Computed values

| Crystal | Space group | Case | Method | Remark | Result | observed |
|---|---|---|---|---|---|---|
| As₃Rh₂ | Pbcn | - | GGA-PBE | - | magnetic moment 0.00 Bohr magnetons per atom | - |
| Ba₄CuO₆ | I4/mmm | - | r²SCAN | - | magnetic moment 0.00 Bohr magnetons per atom | - |
| Ir₂NiOs₂ | I4/mmm | - | r²SCAN | - | K0 337 GPa | - |
| AlLiS₂ | Pmc2₁ | - | r²SCAN | - | E_form -1.46 eV per atom | - |
| F₆K₂MnZn | P4/mmm | - | r²SCAN | - | μ_0M (r2SCAN) 0.00 T | - |
| CuLi₃S₂ | Ibam | - | r²SCAN | - | cell volume per atom 14.8 Å³ per atom | - |
| AgKN₂O₆ | R-3 | - | r²SCAN+rVV10 | - | magnetic moment 0.00 Bohr magnetons per atom | - |
| Co₂FeGe₂ | P-6m2 | - | r²SCAN | - | magnetic moment 1.06 Bohr magnetons per atom | - |
| CaO₅SV | P-1 | - | r²SCAN | - | computed band gap Eg 1.01 eV | - |
| ScCr(BO3)2 | R-3 | - | r²SCAN+U | the magnetic order is undecided | site magnetic moment (max.) 2.48 μB; Js 0.37 T; energy of the lowest non-ferromagnetic order relative to the ferromagnetic state 0.0 meV per magnetic atom | - |
| Ca₂FeMnO₅ | Pmc2₁ | - | r²SCAN | - | cell volume per atom 12.2 Å³ per atom | - |
| CuFeF6 | P21/m | - | r²SCAN | - | site magnetic moment (max.) 3.84 μB; Js 0.00 T; energy of the lowest non-ferromagnetic order relative to the ferromagnetic state -61 meV per magnetic atom | - |
| BaMg₂P₂ | P-3m1 | - | LAK | - | magnetic moment 0.00 Bohr magnetons per atom | - |
| B₂MgNi₂ | I4/mmm | - | r²SCAN | - | E_form -0.26 eV per atom | - |
| AuLuSe₂ | P2₁/c | - | HSE | - | computed minimum direct band gap 2.30 eV | - |
| Mn₂N₃P | P1 | - | r²SCAN+rVV10 | - | computed minimum direct band gap 1.58 eV | - |
| As₂CaCd₂ | P-3m1 | - | HSE | - | cell volume per atom 24.4 Å³ per atom | volume = 23.99 Å³/atom (diffraction) |
| GaRbSnTe₄ | I222 | spin polarisation off | r²SCAN+rVV10 | - | computed band gap Eg 0.76 eV | - |
| Fe₄HfSc | R-3m | - | r²SCAN | - | cell volume per atom 14.5 Å³ per atom | - |
| BiHgNa₂ | P4/mmm | - | r²SCAN | - | magnetic moment 0.00 Bohr magnetons per atom | - |
| BCoO₃ | Pbca | - | a learned potential, on a structure that the potential relaxed and DFT didn't | - | volume after relaxation with a machine-learning interatomic potential instead of DFT 7.59 Å³ per atom; MLIP formation energy (MLIP-relaxed structure, no DFT relaxation) -1.954 eV per atom; ΔE_MLIP vs. competing phases (MLIP-relaxed, not DFT-relaxed) 52 meV per atom | - |
| Cl₅OPS | P2₁/m | - | r²SCAN+rVV10 | - | magnetic moment 0.00 Bohr magnetons per atom | - |
| CsInSe₆Sn₂ | P1 | - | r²SCAN | - | magnetic moment 0.00 Bohr magnetons per atom | - |
| CeCo₂Ga₇ | I4/mmm | - | a learned potential, which relaxed it where DFT didn't | - | V (MLIP-relaxed) 16.91 Å³ per atom; ΔEf (MLIP-only relaxation) -0.373 eV per atom; energy relative to competing phases after MLIP-only relaxation 85 meV per atom | - |